Computed values

As₂S₂Te [I4₁md] by HSE06@PBE -> calculated smallest direct gap 2.015 eV
Al₁₀P₈SbAs [Pm], using the Ga₁₀P₈SbAs cell parameters by HSE03 -> calculated smallest direct gap 0.939 eV
InTe [P6₃/mmc], (0001) biaxial strain, ε = -3.6% by HSE06@PBE -> calculated smallest direct gap 1.554 eV [experiment: InTe (P63/mmc): band gap 1.8 eV (film, 2 layers, scanning tunnelling spectroscopy)]
AlBN₂ [P6̄m2] by PBE+D3(BJ) -> calculated smallest direct gap 2.347 eV
Ag₂Al₂SeS₃ [C2], (001) biaxial strain, ε = -1.5% by HSE06@PBE -> calculated smallest direct gap 2.922 eV
GeTiO₄ [Cmmm] by HSE06 -> calculated smallest direct gap 2.760 eV
ordered AlP₀.₄As₀.₆ [I4̄m2], +1% [100] uniaxial strain by PBEsol -> calculated smallest direct gap 1.412 eV
fluorite CaF₂ by HSE06@PBE -> calculated smallest direct gap 9.795 eV [experiment: smallest direct gap 12.1 eV (far-UV reflectance)]
Sc₅Al₂N₇ [R3̄m], [112̄0] axis strained by +4.5%, remaining dimensions unchanged by PBE -> calculated smallest direct gap 1.355 eV
In₂Sb₂S₃Te₃ [Cm] by LAK -> calculated smallest direct gap 0.269 eV
HfPtS₂Se₂ [P3m1] by HSE06@PBE -> calculated smallest direct gap 1.967 eV
YLaAl₂O₆ [R3] by LAK -> calculated smallest direct gap 4.907 eV
anatase-type ZrO₂, -3% (110) biaxial strain, out-of-plane dimension fixed by HSE06 -> calculated smallest direct gap 5.866 eV [experiment: unstrained ZrO2 (monoclinic, P21/c): smallest direct gap 5.3 eV (electron energy loss spectroscopy)]
thortveitite-type Mg₂As₂O₇ [C2/m], [100] axis strained by +1.6%, remaining dimensions unchanged by PBEsol -> calculated smallest direct gap 3.107 eV
GaB₅N₄P₂ [Cm], at 2 gigapascals by HSE06@PBE -> calculated smallest direct gap 2.405 eV
GeS, sheet, on the lattice of GeSe by HSE06@PBE -> calculated smallest direct gap 2.378 eV